{"compound": "GaAlO3 (gallium aluminum oxide)", "space_group": "Pmn21, No. 31", "method": "r²SCAN", "calculated band gap [eV]": 3.20, "experimental value": "GaAlO3 (alloy, R-3c): band gap = 6.45 eV (film, XPS energy-loss onset)"}
{"compound": "Fe2Co3Sn intermetallic", "space_group": "P-3m1, No. 164", "system": "in the Fe2Co3Ge lattice", "method": "PBEsol+SOC", "calculated band gap [eV]": 0.00}
{"compound": "Mg4N2ClI", "space_group": "R-3m", "method": "WC", "calculated band gap [eV]": 0.37}
{"compound": "Cs2TeO4", "space_group": "I4/mmm, No. 139", "method": "RS-DDH", "calculated band gap [eV]": 3.58}
{"compound": "ScPt2 intermetallic", "space_group": "I4/mmm, No. 139", "method": "HISS", "calculated band gap [eV]": 0.00, "experimental value": "ScPt2 (Laves, Fd-3m): band gap = 0 eV (a metal, no gap)"}
{"compound": "Ba4H4At3Cl", "space_group": "I4mm, No. 107", "method": "HSE06", "calculated band gap [eV]": 3.91}
{"compound": "NbGe (niobium germanide)", "space_group": "P63/mmc, No. 194", "system": "in the HfGe lattice", "method": "HSE06", "calculated band gap [eV]": 0.00}
{"compound": "MgZnHg4Se4Te2", "space_group": "Cm", "system": "at 4 GPa", "method": "HISS", "calculated band gap [eV]": 1.20}
{"compound": "V", "space_group": "Fddd", "method": "OFR2", "calculated band gap [eV]": 0.00, "experimental value": "V (Im-3m): band gap = 0 eV (a metal, no gap)"}
{"compound": "BaZnGe (barium zinc germanide)", "space_group": "P63/mmc, No. 194", "system": "in the CaZnGe lattice", "method": "HISS", "calculated band gap [eV]": 0.00}
{"compound": "In2GaAlSb4 (indium gallium aluminum antimonide)", "space_group": "Pmm2, No. 25", "method": "GW (G0W0 from HSE06)", "calculated band gap [eV]": 0.89}
{"compound": "Mg3ZnO4 (magnesium zinc oxide)", "space_group": "Pmmm, No. 47", "system": "-2.4% equibiaxial strain in (001)", "method": "TASK", "calculated band gap [eV]": 5.06}
{"compound": "TaPd intermetallic", "space_group": "Pmma, No. 51", "method": "HSE06", "calculated band gap [eV]": 0.00}
{"compound": "Hf2Mo3Pt intermetallic", "space_group": "R-3m, No. 166", "method": "r2SCAN+SOC", "calculated band gap [eV]": 0.00}
{"compound": "Ga7N3SbAs3", "space_group": "R3, No. 146", "method": "HSE06", "calculated band gap [eV]": 1.00}
{"compound": "Cu2Y2Zn2As3P", "space_group": "Cm, No. 8", "system": "-1% equibiaxial strain in (001)", "method": "HSE06", "calculated band gap [eV]": 0.38}